Task: estimate the the study of a defect (r2SCAN+rVV10, against HSE06's band edges) result for interstitial F in MgCdGe2As4 (I-4).
Answer: defect formation energy (DFE) with EF at the center of the band gap, under defect-favoring growth conditions 2.29 eV and energy to form the interstitial from its elemental reservoir at a mid-gap Fermi level -2.89 eV

Experiment gives BaMnO3 (R-3m) a volume of 12.93 Å³/atom (diffraction).
Task: estimate the DFT-HSE06 result for 9R-BaMnO3 (R-3m).
Answer: cell volume per atom 12.9 Å^3/atom

Q: What does DD-RSH-CAM give for KPN2 (I-42d)?
A: The bandgap calculated with the DD-RSH-CAM functional is 6.43 eV.

Task: estimate the DFT-r2SCAN result for LiAuAl (#187).
Answer: elongation of the equilibrium crystal habit 1, Wulff shape flatness 1.432, fraction of the Wulff shape covered by the predominant {hkl} family 29 %, area-weighted mean surface energy from the Wulff construction 0.72 J/m^2, nanoparticle formation energy (size 5 nm) -0.324 eV per atom and sphericity of the equilibrium crystal shape 0.94

Q: What does DFT-r2SCAN give for LuCu2Ga (P63/mmc)?
A: The theoretical bandgap energy is 0.00 eV.

Task: estimate the a fit to the RPA's screening (on r2SCAN's bands) result for AgZnGaSe3 (Cm).
Answer: range-separation parameter 1.22 Å⁻¹

Task: estimate the DFT-r2SCAN result for the (100) surface plane of Ag2CdSiSe2S2 (#5).
Answer: γ_surf 0.28 J/m^2

Q: What does DFT-r2SCAN give for the (101) surface of La9Ni5O19 (Pmma)?
A: The γ_surf is 1.22 J/m^2.